DFT (r2SCAN) predicts that K3YV2O8 (space group P-3m1) has a maximum local spin moment of 0.000 Bohr magnetons. GFN1-xTB (tight binding) predicts that LiTi3S6 (space group P-3m1) (+3% biaxial strain in the (0001) plane, other dimensions held) (remark: doubtful: it relaxed to a cell whose proportions differ from the given one's by over 8%) has a density of states N(E) averaged over approximately EF ± 0.2 eV of 1.202 states/eV per atom, an elastic strain energy of 11.45 meV/atom and an average in-plane stress (tensile positive) of 3.483 GPa. HSE06@PBE predicts that a freestanding sheet of ordered W₀.₅Mo₀.₅Te₂ (+0.75% uniaxial strain in its plane, at right angles to a shortest lattice vector) has a VBM depth below vacuum of 4.88 eV. SevenNet-0 (machine-learned potential) gives GeO₄Ti (space group Cmmm) a V/N of 10.3 Å3/atom. revPBE+D3 gives AsCd₂I (space group P3m1) a V/N of 33.6 Å3/atom. DFT (PBEsol) predicts that cubic perovskite barium titanate (+1.2% biaxial strain in the (001) plane) has an electron effective mass of 0.58 m0. When unstrained BaTiO3 (P4mm) is measured, the electron mass is 6.5 m_e. PET-OMAD-S (machine-learned potential) gives MoNb (space group Cmm2) (-1% biaxial strain in the (001) plane) an elastic strain energy of 2.647 meV/atom and an average in-plane stress (tensile positive) of -2.606 GPa. DFT (PBE) predicts that 21R-silicon carbide (+4.5% uniaxial strain along [1-100], other dimensions held) has a directionally averaged hole effective mass (harmonic mean) of 0.567 m0. In the lab, unstrained SiC (6H, P63mc) shows a hole mass of 1 m_e (single overall value). DFT (PBEsol) predicts that ordered Mg₀.₇₅Zn₀.₂₅O (space group R-3m) has a V/N of 9.7 Å3/atom. DFT (PBEsol) gives Cl₆GeK₂Sn (space group Pm) a V/N of 29.1 Å3/atom. PBE+D3(BJ) gives MgSiN2 (space group P-6m2) a formation enthalpy of 0.42 eV/atom. DFT (PBE) predicts that wurtzite GaN (space group P63mc) (remark: without LO-TO splitting) has a highest-frequency Γ mode without LO–TO splitting of 656 cm-1. Experimentally, it has a highest zone-centre phonon of 692 cm⁻¹ (300 K, inelastic x-ray scattering). DFT (PBEsol) gives MoO₉W₂ (space group Cmmm) (-4.5% biaxial strain in the (010) plane) (remark: doubtful: the gap is so narrow that the bands may be inverted) an electron effective mass of 0.21 m0. PET-MAD-S 1.6 (machine-learned potential) gives O3-type sodium cobalt oxide (-4.5% uniaxial strain along [0001], other dimensions held) an elastic strain energy of 14.89 meV/atom and a stress along the uniaxial loading direction (positive for tension) of -11.85 GPa. HSE06@PBE gives 10H-zinc sulfide (space group P6₃mc) (+0.8% biaxial strain in the (0001) plane) a theoretical bandgap energy of 3.23 eV. Measurements on unstrained ZnS (phase not stated) find a band gap of 3.6 eV (bulk). MACE-MPA-0 (machine-learned potential) gives CsH₂PO₄ (cesium dihydrogen phosphate) (space group P2₁) a formation enthalpy of -2.02 eV/atom. When CsH2PO4 (P21/m) is measured, the formation enthalpy is -374 kcal/mol, or -2.027 eV/atom (298 K). MACE-MPA-0 (machine-learned potential) gives GaLuPb (space group Imma) a compression modulus of 38 GPa. GFN1-xTB (tight binding) predicts that Ni₃PdSi₄ (space group Pm) (-2% uniaxial strain along [001]) (remark: doubtful: it relaxed to a cell whose proportions differ from the given one's by over 8%) has a V/N of 14.3 Å3/atom. non-SCC DFTB (tight binding) predicts that α-cristobalite silica has a V/N of 13.5 Å3/atom. In experiments on it, the volume is 14.36 Å³/atom (301 K, diffraction). DFT (PBE) predicts that α-AgSbS2 (space group C2/c) (+1.5% uniaxial strain along [001]) has a directionally averaged hole effective mass (harmonic mean) of 0.947 m0, an elastic strain energy of 0.491 meV/atom and a stress along the uniaxial loading direction (positive for tension) of 0.444 GPa. RPBE gives GaO₃Y (space group R-3) (R-3 order with 71% unlike pairs) (remark: doubtful: it includes the strain energy of another functional's geometry) an energy per atom referenced to the R32-ordered phase with 71% unlike pairs of -39.19 meV/atom. DFT (PBE) gives BGaNP (space group P3m1) a theoretical direct band gap of 0.425 eV. DFT (PBE) predicts that As₂FeMnO₆ (space group Cm) (-0.5% biaxial strain in the (001) plane) has a magnetic moment of 0.83 Bohr magnetons per atom. DFT (PBEsol) gives Au3Cd2 (space group C2/m) (-0.5% uniaxial strain along [010]) a cell parameter a of 9.172 Å, a lattice parameter b of 4.127 Å, a lattice parameter c of 6.514 Å, a density ρ of 15.11 g/cc, an average nearest-neighbor distance of 2.881 Å and a distance from cadmium to the closest atom in its first coordination shell of 2.881 Å.